## Cd6Te5Se in P31m
DFT-PBE results
E_f: -0.47 eV atom⁻¹

## C40 NbSi2 in P6222
DFT-r2SCAN results
E_f: -0.53 eV atom⁻¹
experimental value: formation enthalpy = -161.1 kJ/mol (powder, 298 K, direct synthesis calorimetry)